Computed values

tetragonal Pd₃Al [I4/mmm] by r²SCAN → formation energy -0.62 eV/atom
monoclinic XeC₂O₄F₂ [C2/m], at 1.5 gigapascals by rVV10 → electron effective mass 2.05 m_e
tetragonal MnCoFe₂ [P4/mmm], uniaxial [001] strain of -0.75% by PBEsol+DMFT → largest lasting moment of a d shell in the paramagnet 1.773 μB, largest instantaneous moment of a d shell 2.521 μB
cupric chloride, atomically thin sheet, uniaxial strain ε_yy = -2.4%, y in-plane and ⊥ shortest lattice vector by r²SCAN (remark: doubtful: the run may have ended in a false, metastable or unconverged electronic or spin state) → density of states within about 0.2 eV of the Fermi level 1.125 states/eV per atom
tetragonal Ru₅InAl₄ [P4/mmm] by PBEsol → density of states within about 0.2 eV of the Fermi level 0.865 states/eV per atom
trigonal CrV₂MoN₄ [P3m1], P3m1 configuration, 4% heteroatomic pairs by SevenNet-l3i5 (machine-learned potential) → elastic Debye temperature 684.5 K
CdI2-type SiS2 [P-3m1], +2.25% shear strain between [0001] and [11-20] by r²SCAN (remark: doubtful) → electron effective mass 0.39 m_e
hexagonal UReB₃ [P6₃/mmc] by LDA+SOC (remark: without LO-TO splitting) → highest zone-center phonon 978 cm-1
fct CoPt, uniaxial [001] strain of -0.5% by optB88-vdW → volume 13.5 Å³/atom [experiment: unstrained CoPt (P4/mmm): volume = 13.34 Å³/atom (diffraction)]
tetragonal Pt₅Au [P4/mmm] by MS0 → volume 15.0 Å³/atom
WCl6 [R-3], +4.5% shear strain between [1-100] and [11-20] by GLLB-SC (remark: doubtful) → electron effective mass 1.68 m_e
monoclinic Cd₃Zn₃SeTe₅ [P2/m] by LDA → formation energy -0.18 eV/atom
monoclinic RuAlC [P2₁/m] by PBEsol → formation energy 0.36 eV/atom
wurtzite indium(III) arsenide, uniaxial [0001] strain of +3% by HSE06 (remark: doubtful: the result may have an error that comes from the set-up or the analysis) → energy relative to the unstrained cell 8.491 meV/atom, uniaxial stress, positive in tension 3.505 GPa
cubic tribarium tungstate [Fm3̄m], at 10 gigapascals by DD-r²SCANH → computed band gap 4.82 eV
orthorhombic Sr₂SnSb₂ [Cmc2₁] by LDA (remark: doubtful: the gap is so narrow that the bands may be crossed or inverted) → computed smallest direct gap 0.477 eV
Mg5HgO6 [C2/m] by r²SCAN → density 5.647 g/cm³, mean distance to the nearest neighbour 2.062 Å, lattice constant a 5.347 Å, lattice constant b 9.201 Å, lattice constant c 5.327 Å, β of the conventional cell 110.2 °
orthorhombic SiCl₂F₃I [Cmce], at 2 gigapascals by rVV10 → computed band gap 1.73 eV
tetragonal BaCu₂O₂ [I4₁/amd], under biaxial strain of +3% in the (001) plane, other dimensions fixed by optB88-vdW → computed band gap 1.56 eV
IrIn2 [Fddd] by HSE06 → volume 19.9 Å³/atom
fergusonite gadolinium niobate, uniaxial [010] strain of +1% by r²SCAN → computed band gap 4.08 eV [experiment: unstrained GdNbO4 (monoclinic fergusonite, C2/c): band gap = 4.93 eV (powder, UV-vis diffuse reflectance)]
rhombohedral Pb₃ZnSe₄ [R3̄m] by HSE06 → volume 26.5 Å³/atom
monoclinic vanadium(III) bromide [C2/m], at the lattice parameters of VCl₃ by rVV10 → density of states within about 0.2 eV of the Fermi level 0.681 states/eV per atom, spin polarisation near the Fermi level 100 %, largest spin moment on one atom 1.812 μB
HfZr2NbS8 [I4/mmm] by AM05 → density of states within about 0.4 eV of the Fermi level 0.573 states/eV per atom